Computed values

At the GGA-PBEsol level, TaWMoAs3 (R3, #146) (lattice fixed to that of TaWMoP3) (remark: without LO-TO splitting) shows a highest Γ-point phonon frequency of 347 cm^-1. At the GGA-PBEsol level, Tl3TeBr (C2/m, #12) shows a softest optical mode frequency at q = 0 (negative if unstable) of 16.57 cm^-1. According to GGA-PBEsol, KNa2Bi (Fm-3m) has a ρ_calc of 4.054 g/cm3, an average nearest-neighbor distance ⟨d_NN⟩ of 3.394 Å, a length of lattice vector a of 7.839 Å and a mean distance between the bismuth site and the 8 closest atoms of 3.394 Å. At the HSE level, CoAl7 (P2/m) shows a heat of formation of 0.00 eV/atom. According to GGA-PBEsol, AgZn2GaTe4 (I-42m, #121) (remark: doubtful) has an ε_s of 13.0. At the r²SCAN level, Ti2InN (P63/mmc) shows an average volume per atom of 14.3 A^3/atom. At the HSE06+D3 level, SbSBr (C2/m, #12) (at p = 4 GPa) shows a calculated E_gap of 1.90 eV. In experiments on SbSBr (Pnma) at ambient pressure, the band gap is 2.2 eV. At the MS2 level, MnCo2Ge (Fm-3m, #225) shows a magnetic moment per atom of 1.25 μB/atom. In the lab, MnCo2Ge (Fm-3m) shows a saturation moment per atom of 1.21 μB (L2_1). At the GGA-PBEsol level, Ba2CdWO6 (I4/m, #87) shows a bulk elastic modulus of 131 GPa. According to HSE, La3AuS6 (P-1) (-3.6% biaxial strain in the (001) plane) has a calculated lowest direct band-gap energy E_dir of 1.818 eV, a total energy per atom referenced to zero strain of 23.16 meV per atom and an average in-plane normal stress (+ tensile, − compressive) of -4.061 GPa. According to B3LYP, RbNaMgO2 (C2/c, #15) (+3% (001) biaxial strain) has a calculated lowest direct band-gap energy E_dir of 4.289 eV, a total energy per atom referenced to zero strain of 7.610 meV per atom and an average in-plane normal stress (+ tensile, − compressive) of 2.523 GPa. According to GGA-PBEsol, Nb4Ni4SiGe3 (I4mm, #107) ([110] axis strained uniaxially by +0.75%) has a softest optical mode frequency at q = 0 (negative if unstable) of 109.4 cm^-1.